Computed values

At the r2SCAN level, Pd8Li (I4/mmm) shows a volume of 14.6 Å³/atom.

At the rev-vdW-DF2 level, AgC4As3 (Ima2) shows a volume of 17.7 Å³/atom.

According to PBEsol, SnCd₃Pb₂S₆ (P3m1) has a volume of 22.2 Å³/atom.

According to HSE06, In2S3 (R-3c) (-0.5% uniaxial strain along [11-20]) has a volume of 22.1 Å³/atom. As measured, unstrained In2S3 (R-3c) has a volume of 21.83 Å³/atom (diffraction).

According to r2SCAN, MnPt2Al (Cmmm) (+1% biaxial strain in the (010) plane) (remark: not the ground state) has a volume of 14.7 Å³/atom.

According to non-SCC DFTB (tight binding), beta-quartz silicon(IV) oxide has a volume of 13.0 Å³/atom. In the lab, it shows a volume of 13.23 Å³/atom (diffraction).

At the SevenNet-0+D3(BJ) (machine-learned potential) level, O (P42/mnm) (at 1.5 GPa) shows a volume of 16.9 Å³/atom.

At the rev-vdW-DF2 level, SrBi2O4 (C2/m) shows a volume of 18.2 Å³/atom.

According to rVV10, C₆H₁₁NO₅ (P1) (under an applied pressure of 2 GPa) has a volume of 7.5 Å³/atom. When C6H11NO5 (P1) at ambient pressure is measured, the volume is 8.15 Å³/atom (150 K, diffraction).

According to r2SCAN, Bi₂AsS (R3̄m) has a volume of 26.2 Å³/atom.

According to PBEsol, Al₄Ni₅Mo (P4/mmm) (+0.5% (001) biaxial strain) has a volume of 12.0 Å³/atom.

According to PBEsol, AgGeSeF (P4/nmm) has a volume of 17.0 Å³/atom.

According to PBEsol, AlLiNb₄C₂ (P6̄m2) has a volume of 15.0 Å³/atom.

According to SCAN, Al5PSb4 (I-4) (at 1.5 GPa) has a volume of 26.7 Å³/atom.

According to PBEsol, WFeCo4Al2 (R-3m) has a volume of 11.8 Å³/atom.

At the HSE06 level, Tl₂ScYTe₄ (P2/m) shows a volume of 33.4 Å³/atom.

According to SevenNet-0 (machine-learned potential), NiAl (Pmmn) has a volume of 12.1 Å³/atom. In experiments on NiAl (Pm-3m), the volume is 11.96 Å³/atom (diffraction).

According to PBEsol, PtCo₄Mn (P2/m) has a volume of 11.7 Å³/atom.

At the LDA level, Zn₃Pd₂ (P3̄m1) (+2% (0001) biaxial strain) shows a volume of 15.4 Å³/atom.

At the r2SCAN level, NbBaF₆ (Fm3̄m) shows a volume of 23.8 Å³/atom.

According to r2SCAN+D3(BJ), C₆H₈N₁₀O₁₀ (P1̄) (-1.6% (010) biaxial strain) has a volume of 9.7 Å³/atom. Measurements on unstrained C6H8N10O10 (P-1) find a volume of 10.11 Å³/atom (173 K, diffraction).

At the LDA level, PbAu₂ (Fd3̄m) (-0.5% (001) biaxial strain) shows a volume of 20.5 Å³/atom. As measured, unstrained PbAu2 (Fd-3m) has a volume of 20.75 Å³/atom (diffraction).

At the SevenNet-0 (machine-learned potential) level, Cd₃Ru₂Y (P6/mmm) (under an applied pressure of 15 GPa) shows a volume of 18.3 Å³/atom.

At the MS1 level, RuIrO4 (Pmn21) shows a volume of 10.6 Å³/atom.